Calculated properties

According to SCAN, InSb (P4/mmm) (remark: doubtful) has a mean Fermi velocity of 9.233 10⁵ m/s. According to EAM (force field), Na (Im-3m) has a volume of 39 Å³ per atom. As measured, Na (Im-3m) has a volume of 37.71 Å³/atom (5 K, diffraction).